TiTaSi in #139 was studied in PET-OMat-S (machine-learned potential), where its VRH shear modulus G equals 89.78 GPa, its Young's modulus (Voigt–Reuss–Hill average) equals 228.6 GPa, its second-order elastic constant C11 equals 242.3 GPa, its second-order elastic constant C12 equals 144.9 GPa, its second-order elastic constant C13 equals 102.9 GPa and its second-order elastic constant C33 equals 329.2 GPa.

Within DFT-r2SCAN, ZnMgSe2 in #115 (6 GPa) is found to have an atomic volume of 22.4 Å³/atom.

Within SevenNet-0 (machine-learned potential), InZrSeS in #160 is found to have an atomic volume of 24.8 Å³/atom.

Within HSEsol, GaTi2 in #189 is found to have a density of states N(E) averaged over approximately EF ± 0.2 eV of 0.420 states/eV per atom.

Within rSCAN, As4SeS3Cl4 in #8 is found to have a hole effective mass (harmonic mean over directions) of 1.745 m_e.

PbZn3Hg2S5Se in Cm was studied in DFT-PBEsol, where its CBM effective mass equals 0.18 m_e.

Within GFN1-xTB (tight binding), Ga7N2P2As3 in #160 ((0001) in-plane biaxial strain of +1.5%, no out-of-plane cell relaxation) is found to have an E_strain of 4.537 meV atom⁻¹ and an average in-plane stress (σxx + σyy)/2 (tensile > 0) of 2.296 GPa.

BiSBr in P21/m was studied in HSE06+D3, where its calculated min. direct gap equals 2.623 eV. In experiments on BiSBr (Pnma), the smallest direct gap is 2.25 eV (nanostructure, optical absorption).

Within DFT-r2SCAN, Ir3Cr in #221 ((110)-plane biaxial strain: +1.5%) is found to have a density of states N(E) averaged over approximately EF ± 0.2 eV of 0.687 states/eV per atom, a Fermi-surface average of vF of 5.795 10⁵ m/s, a spin polarization P close to the Fermi level of 40.42 %, a largest local magnetic moment (spin contribution) of 2.495 Bohr magnetons, an E_strain of 13.35 meV atom⁻¹ and an average in-plane stress (σxx + σyy)/2 (tensile > 0) of 9.992 GPa.

Within r2SCAN+SOC, Sn2AgNi2Pd in #65 ((100)-plane biaxial strain: +1.6%) is found to have an atomic volume of 18.1 Å³/atom.

BiAuOTe in #129 was studied in DFT-r2SCAN, where its heat of formation equals -0.52 eV per atom.

Within DFT-HSE06, DyPtSi3 in I4mm is found to have a calculated Eg of 0.00 eV.